Computed values

## Cu2HgSiSeTe3 (Cm), (010) surface, 4.3 Å film
HSE06 hybrid DFT results
remark: doubtful: the cells may differ in a second way, such as a distortion that only some of them made, so their differences needn't come from the stated change
surface energy per unit area: 0.28 J m-2

## Mn6Co5Ge (Cmmm), (010) surface, 6.0 Å thick layer
r2SCAN meta-GGA results
magnetic moment per atom: 2.61 μ_B/atom

## brownmillerite Ba2In2O5, Ga substitutional on In (Ga_{In}) (6-fold site), substitution level 1/8
HSE06 hybrid DFT results
remark: doubtful: the cell isn't fully relaxed
calculated widest band gap in the vicinity of the Fermi level: 2.376 eV
calculated E_LUMO − E_HOMO: 2.376 eV
experiment: Ba2In2O5 (Ima2): optical gap 2.94 eV (at an unstated temperature, by diffuse reflectance spectroscopy, on a polycrystal)

## InAl7P4As4 (Pm), neutral As self-interstitial (As_{i}), 32-atom supercell, referenced to the pure elements
WC results
remark: doubtful: it includes the strain energy of another functional's geometry
formation energy: 3.11 eV